| Formula | Space group | Case | Functional | Remark | Result | lab value |
|---|---|---|---|---|---|---|
| rhombohedral Li2 Nb1 O6 Ta1 | No. 146 | Mg incorporated on the Li sublattice (site 2 of 2), substituted fraction x = 1/8 | DFT-PBE | doubtful: it includes the strain energy of another functional's geometry | ΔE$_{sub}$ 0.19 eV | - |
| rhombohedral Lu1 Y1 Zn17 | No. 160 | - | AM05 | - | heat of formation -0.26 eV per atom | - |
| B2 CoFe | Pm-3m | (110) surface, 6.0 Å film | DFT-PBE | - | net magnetization 2.25 μB/atom | - |
| WSiC2 | P63mc | Ga substituting for Si, 25% Ga | DFT-PBE | - | density of states within about 0.4 eV of the Fermi energy 0.424 states/eV per atom | - |
| Na3YCl6 | R-3 | (11-20) surface, 3.5 Å film | DFT-PBEsol | - | EA 2.18 eV | - |
| monoclinic Mo1 Te4 W1 | No. 12 | two-dimensional crystal, 1-layer-thick film | PET-MAD-S 1.6 (machine-learned potential) | doubtful: it includes the strain energy of another functional's geometry | heat of formation -0.18 eV per atom | - |
| orthorhombic Al1 Ga3 N4 | No. 38 | - | PET-MAD-S 1.6+D3(BJ) (machine-learned potential) | - | atomic volume 11.0 Å3/atom | - |
| brannerite-type CdV$_{2}$O$_{6}$ | No. 12 | (010) surface, 3.5 Å slab | vdW-DF-C09 | doubtful: it includes the strain energy of another functional's geometry | surface energy 0.80 J/m² | - |
| cubic In3 N4 Y1 | No. 221 | - | DFT-r2SCAN | - | density of states within about 0.4 eV of the Fermi energy 0.009 states/eV per atom | - |
| InSc2AlN4 | P-4m2 | - | DFT-r2SCAN | - | a 3.403 angstrom; c-axis lattice parameter 9.446 angstrom | - |
| monoclinic Nb1 S2 Se2 W1 | No. 8 | two-dimensional crystal, 2-layer | r²SCAN+D3(BJ) | - | calculated energy band gap 0.00 eV | - |
| monoclinic Nb1 O4 Y1 | No. 13 | - | DFT-r2SCAN | - | heat of formation -3.52 eV per atom | - |
| trigonal Ga1 H1 Si1 Sr1 | No. 156 | - | SevenNet-l3i5 (machine-learned potential) | - | atomic volume 18.9 Å3/atom | volume = 19.00 Å³/atom (diffraction) |
| tetragonal Co1 Hf2 Mn1 | No. 123 | (110) surface, 6.6 Å slab | PET-MAD-S 1.6 (machine-learned potential) | - | surface energy 2.64 J/m² | - |
| orthorhombic Co1 Pt1 | No. 51 | - | MACE-MPA-0 (machine-learned potential) | - | shear modulus (VRH average) 90.19 GPa; aggregate Young's modulus Y (VRH) 239.2 GPa; Hill-averaged Poisson ratio 0.326; polycrystalline longitudinal elastic wave velocity v$_{l}$ 4.724 km/s; transverse sound velocity v$_{t}$ of the polycrystalline aggregate 2.400 km/s; Debye temperature from elastic constants 336.6 K | Co1 Pt1 (phase not stated): Young's modulus = 196.13 GPa (tempered after quenching, partly ordered) |
| tetragonal As1 Cu2 | No. 129 | (100) surface, 7.5 Å slab | r²SCAN+rVV10 | - | density of states within about 0.2 eV of the Fermi energy 0.502 states/eV per atom | - |
| tetragonal As2 Fe2 Sr1 | No. 139 | (101) surface, 7.5 Å slab | DFT-r2SCAN | - | density of states within about 0.2 eV of the Fermi energy 0.495 states/eV per atom; spin polarisation near the Fermi level 14.46 %; largest on-site spin moment 2.596 Bohr magnetons | - |
| orthorhombic Pt1 Si2 Ti1 | No. 31 | - | DFT-PBE | - | heat of formation -0.57 eV per atom | - |
| diamond-cubic Ge | No. 227 | (001) surface, H-terminated 21.3 Å slab | PBE+D3(BJ) | doubtful: it includes the strain energy of another functional's geometry | surface energy γ relative to the bulk crystal and gas-phase H$_{2}$ 0.791 J/m² | - |
| tetragonal Cd1 Te2 Zn1 | No. 122 | (110) surface, 6.7 Å slab | DFT-PBEsol | - | EA 3.67 eV | - |
| rhombohedral S1 Sb2 Te2 | No. 160 | Se incorporated on the S sublattice, substituted fraction x = 1/7 | SevenNet-l3i5+D3(BJ) (machine-learned potential) | - | ΔE$_{sub}$ 0.06 eV | - |
| monoclinic Ga1 O3 Y1 | No. 12 | (001) surface, 18.1 Å slab | DFT-PBEsol | - | average nearest-neighbour interatomic distance 1.929 angstrom; geometric slab thickness excluding atomic radii 16.49 angstrom; shortest interatomic distance 1.806 angstrom | - |
| beta-KBiS$_{2}$ | - | (11$\bar{2}$0) surface, 6.1 Å slab | r²SCAN+rVV10 | - | calculated minimum vertical band gap 0.968 eV | bulk KBiS2 (alloy, Fm-3m): band gap = 1.23 eV (diffuse reflectance) |
| tetragonal Ga1 In1 Se2 | No. 123 | I incorporated on the Se sublattice (next to 2 Ga and 4 In), substituted fraction x = 1/16 | DFT (LDA) | - | density of states within about 0.4 eV of the Fermi energy 0.420 states/eV per atom | - |
| trigonal Ge2 Si1 Sn1 | No. 156 | (11$\bar{2}$0) surface, H-terminated 4.1 Å slab | DFT-r2SCAN | - | valence band maximum below the vacuum level 5.61 eV | - |
| 3R-CuInO$_{2}$ | - | N incorporated on the O sublattice, substituted fraction x = 1/14 | DFT-PBE | doubtful: it includes the strain energy of another functional's geometry | ΔE$_{sub}$ 3.61 eV | - |
| Mo1 Te2 | - | W incorporated on the Mo sublattice in a sheet, substituted fraction x = 1/12 | DFT (LDA) | - | valence band maximum below the vacuum level 5.14 eV | - |
| trigonal Nb1 S1 Se3 W1 | No. 156 | As incorporated on the Se sublattice (site 3 of 6), 16.7% As doping | r²SCAN+rVV10 | - | density of states within about 0.4 eV of the Fermi energy 0.564 states/eV per atom | - |
| monoclinic S3 Si1 Zn1 | No. 9 | (010) surface, 11.1 Å slab | HSE06@PBE | - | EA 3.92 eV | - |
| tetragonal Ag1 Al2 Cu1 Se4 | No. 82 | - | PBE+D3(BJ) | - | heat of formation -0.53 eV per atom | - |
| SnWO5 | Pmc21 | - | B3LYP | - | calculated energy band gap 3.16 eV | - |
| monoclinic S6 Sn2 Ti1 | No. 12 | two-dimensional crystal, 1-layer-thick film | PET-MAD-S 1.6+D3(BJ) (machine-learned potential) | - | cleavage energy E$_{cl}$ 0.34 J/m² | - |